crystal & symmetry & system & theory & remark & result & measured \\
\hline
15R-ZnS & R3m & neutral Zn vacancy (site 5 of 5), 40-atom cell & DFT (LDA) & - & theoretical largest gap near E$_F$ 2.055 eV; theoretical ε(lowest unoccupied) − ε(highest occupied) 0.000 eV & undoped ZnS (sphalerite, F-43m): band gap 3.6 eV \\
ordered Ge$_{0.5}$Si$_{2.5}$N$_4$ & Pm & point defect C$_{N}$ (site 5 of 8), dopant: C, 12.5% & HSE06@PBE & - & theoretical largest gap near E$_F$ 2.526 eV; theoretical ε(lowest unoccupied) − ε(highest occupied) 1.510 eV; net spin magnetization integrated over the cell 1 μB; largest on-site spin moment 0.223 μB & - \\
monoclinic WO3 & P21/c & Mo substituting for W (site 1 of 2), 1 in 8 & HSE06@PBE & doubtful: the cells may differ in a second way, such as a distortion that only some of them made, so their differences needn't come from the stated change & theoretical largest gap near E$_F$ 3.115 eV; theoretical ε(lowest unoccupied) − ε(highest occupied) 3.115 eV & WO3 (P21/c): band gap 2.8 eV (n-type) \\
AgBr$_2$Cl$_2$Cu$_3$ & Pm & point defect Te$_{Br}$ (next to 4 Cu), dopant: Te, 12.5% & DFT-PBE & - & theoretical largest gap near E$_F$ 0.844 eV; theoretical ε(lowest unoccupied) − ε(highest occupied) 0.000 eV & - \\
ordered Ge$_{0.5}$Si$_{0.5}$O$_2$ & Cmmm & point defect Al$_{Si}$, 1 out of 4 & vdW-DF-cx & - & theoretical largest gap near E$_F$ 2.816 eV; theoretical ε(lowest unoccupied) − ε(highest occupied) 0.000 eV & - \\
CNa$_2$O$_3$ & P-1 & point defect Va$_{O}$ (q = 0) (site 1 of 2), 36-atom supercell & HSE06@PBE & - & theoretical largest gap near E$_F$ 4.188 eV; theoretical ε(lowest unoccupied) − ε(highest occupied) 4.188 eV & - \\
Be$_2$GeLi$_2$S & P4mm & point defect Be$_{Ge}$ (q = 0), 24-atom supercell & DFT-HSE06 & - & theoretical largest gap near E$_F$ 0.506 eV; theoretical ε(lowest unoccupied) − ε(highest occupied) 0.000 eV; net spin magnetization integrated over the cell 0.000 μB; largest on-site spin moment 0.000 μB & - \\
Rh2O3(II)-type In$_2$O$_3$ & - & point defect Va$_{O}$ (q = 0) (site 1 of 2), 40-atom supercell & PBE0 & - & theoretical largest gap near E$_F$ 2.331 eV; theoretical ε(lowest unoccupied) − ε(highest occupied) 2.331 eV & undoped In2O3 (cubic, Ia-3): band gap 2.6 eV (indirect, forbidden) \\
Pb$_3$SnTe$_4$ & R3m & point defect Li$_{Sn}$, 1 out of 4 & DFT-r2SCAN & - & theoretical largest gap near E$_F$ 0.815 eV; theoretical ε(lowest unoccupied) − ε(highest occupied) 0.000 eV & - \\
stishovite (O$_2$Si) & - & point defect N$_{O}$, biaxial ε$_∥$ = +1% on (001), 12.5% N & HSEsol & - & theoretical largest gap near E$_F$ 3.517 eV; theoretical ε(lowest unoccupied) − ε(highest occupied) 1.998 eV; net spin magnetization integrated over the cell 1 μB; largest on-site spin moment 0.609 μB & undoped O2Si (P42/mnm): optical gap 8.75 eV (single crystal, 290 K, optical absorption threshold) \\
dolomite (C$_2$CaMgO$_6$) & - & point defect Va$_{Mg}$ (q = 0), 40-atom supercell & DFT (LDA) & - & theoretical largest gap near E$_F$ 4.947 eV; theoretical ε(lowest unoccupied) − ε(highest occupied) 0.025 eV & - \\
Al$_2$As$_4$In$_3$P & Cm & point defect Ga$_{Al}$ (site 2 of 2), 1 out of 6 & DFT (LDA) & - & theoretical largest gap near E$_F$ 0.204 eV; theoretical ε(lowest unoccupied) − ε(highest occupied) 0.204 eV & - \\
SnGeO4 & P-421m & Bi substituting for Sn, 1 in 4 & mBJ & - & theoretical largest gap near E$_F$ 1.052 eV; theoretical ε(lowest unoccupied) − ε(highest occupied) 0.000 eV & - \\
HfSSe & - & point defect Va$_{Se}$ (q = 0) in a sheet, 36-atom supercell & DFT-r2SCAN & - & theoretical largest gap near E$_F$ 1.439 eV; theoretical ε(lowest unoccupied) − ε(highest occupied) 0.000 eV & - \\
LiNbO3-type MnO$_3$Ti & - & point defect Va$_{Mn}$ (q = 0), 40-atom supercell & DFT-r2SCAN & - & theoretical largest gap near E$_F$ 0.683 eV; theoretical ε(lowest unoccupied) − ε(highest occupied) 0.336 eV & - \\
ordered Mg$_{0.5}$Zn$_{0.5}$O & P3m1 & point defect Va$_{Mg}$ (q = 0), biaxial ε$_∥$ = -4.5% on (0001), 36 atoms/cell & PBE+D3 & doubtful: the moment doesn't fit the electron count, so bands are partly filled on this k-mesh & theoretical largest gap near E$_F$ 2.072 eV; theoretical ε(lowest unoccupied) − ε(highest occupied) 0.000 eV & Mg0.5Zn0.5O (alloy, P63mc): band gap 4.5 eV (film) \\